Computed values

r²SCAN predicts that delta′-Ti2N (-3% biaxial strain parallel to (100)) (remark: without LO-TO splitting) has a top zone-centre optical mode of 707 cm⁻¹.

PBEsol gives PtRbO6Br in P312 a formation energy per atom of -0.5 eV/atom.

DD-PBE0 gives C2H2O4 in P21/c (at 2 GPa) a calculated smallest valence-to-conduction band gap at the same k-point of 7.295 eV.

r²SCAN predicts that Ag2KPSe4 in I-42m has a lowest q = 0 optical phonon frequency ν_opt (minus sign if imaginary) of 10.47 cm⁻¹.

PBEsol gives Fe2Co2PtNi in P4/mmm (remark: without LO-TO splitting) a top zone-centre optical mode of 293 cm⁻¹.

PET-OMat-S (machine-learned potential) gives CuSn2 in Fm-3m a formation energy per atom of 0.0 eV/atom.

PET-OMat-S+D3(BJ) (machine-learned potential) gives pyrite-type CoPS an atomic volume of 13 Å³ per atom.

r2SCAN+rVV10 predicts that Sn2GeSiO6 in R3 has a theoretical density of 5.169 g/cm^3, an avg. NN distance rNN of 1.863 Å, an a of 4.812 Å, a c-axis length of 20.86 Å and an average distance from the Ge site to its 6 nearest neighbors of 1.875 Å.

HSE06 predicts that h-BN (-2.4% biaxial strain parallel to (0001)) has a calculated smallest valence-to-conduction band gap at the same k-point of 6.179 eV. Experiment gives BN (hexagonal (layered), P63/mmc) a smallest direct gap of 6.42 eV (film, 300 K, photocurrent excitation spectroscopy).

AM05 predicts that In2Ir in P4/mmm has a lowest q = 0 optical phonon frequency ν_opt (minus sign if imaginary) of 90.17 cm⁻¹.

rev-vdW-DF2 gives AlBN2 in Pm (at 5 gigapascals) (remark: without LO-TO splitting) a top zone-centre optical mode of 1347 cm⁻¹.

BEEF-vdW gives InZrHf in P4/nmm ((110) plane strained biaxially by -3.6%, remaining dimensions unchanged) a mean density of states in a window of roughly ±0.2 eV centred on EF of 0.860 states/eV per atom, an energy relative to the unstrained structure of 51.40 meV atom⁻¹ and a ⟨σ∥⟩ (tension positive) of -10.64 GPa.

r²SCAN predicts that FeCo2NiN in P4/mmm (on the lattice of FeCo2PdN) has a magnetic moment of 1.4 μB per atom.

LDA gives Mo3Ta in P2/m an atomic volume of 16 Å³ per atom.

DD-RSH-CAM predicts that ZnHgBe2Te4 in Cm has a calculated smallest valence-to-conduction band gap at the same k-point of 2.228 eV.

HSE06 predicts that AgCsPo in P4/nmm (+3% biaxial strain parallel to (001)) has an atomic volume of 40 Å³ per atom.